First-principles data

r2SCAN+rVV10 gives the (001) face of barium rhodium boride BaRh$_{2}$B$_{2}$ (space group I4/mmm, tetragonal) (another cut) a surface energy σ of 1.35 J/m².
PBE predicts that the thorium nickel ruthenium phosphide Th$_{2}$Ni$_{5}$Ru$_{3}$P (space group Amm2, orthorhombic) has a theoretical band-gap energy of 0.00 eV.
r²SCAN gives $\mathrm{H_{i}}$ in U-Rh-Ga compound U$_{2}$RhGa$_{8}$ (space group P4/mmm, tetragonal) a binding energy E$_{b}$ of one inserted H atom of -0.32 eV, a partial atomic volume of a single added H atom of 2.5 Å^3 and a M$_{tot}$(host cell + one H atom) − M$_{tot}$(host cell) of 0.00 μB.
PBEsol gives WAl12 (space group Im-3) (compare: mixture) a V$_{PBEsol}$ of 16.47 A^3/atom and an energy of formation ΔE$_{f}$ (GGA-PBEsol) of -0.069 eV/atom.
Our DFT code (PBEsol) predicts that SiO2: α-quartz with 1 C, 1 Na and 1 O added, in charge state +1, structure b69699 has an E − E$_{start}$ of -0.13 eV.
r2SCAN+rVV10 predicts that Li4OsO6 (space group C2/m) has a mass density of 5.15 g/cc, an energy above the convex hull of competing phases of 20 meV/atom and a cohesive energy E$_{c}$ of 4.65 eV/atom.
r2SCAN+rVV10 predicts that the (10$\bar{1}$4) face of lead tin telluride PbSnTe$_{2}$ (space group R$\bar{3}$m, rhombohedral) has a VBM depth below vacuum of 4.44 eV.
r2SCAN+rVV10 predicts that the (001) face of cesium platinum boride CsPt$_{2}$B$_{2}$ (space group I4/mmm, tetragonal) has a surface energy σ of 0.55 J/m².
r²SCAN gives the scandium copper phosphide ScCu$_{2}$P$_{2}$ (space group P$\bar{3}$m1, trigonal) a mass density of 5.05 g/cc, an energy above the convex hull of competing phases of -20 meV/atom, a cohesive energy E$_{c}$ of 4.49 eV/atom and a total DOS at the Fermi energy of 0.41 per eV per atom.
PBEsol gives Ga$_{4}$As$_{3}$P (thickness 0.65 um, dopant conc. 1E+15 cm-3) a formation energy relative to the binaries of 6.2 meV/atom.
Quantum ESPRESSO (PBE, equivalent core) predicts that NC–Si–NH–Si(NH)(O)–F dimers at −0.4% strain has an O 1s core-level shift of -0.65 eV and a Si 2p CLS (right atom) of 3.33 eV.
r2SCAN+rVV10 gives D03 LaMg$_{3}$ a volume of 26.1 A^3/atom. In the lab, it shows a volume of 26.29 Å³/atom (diffraction).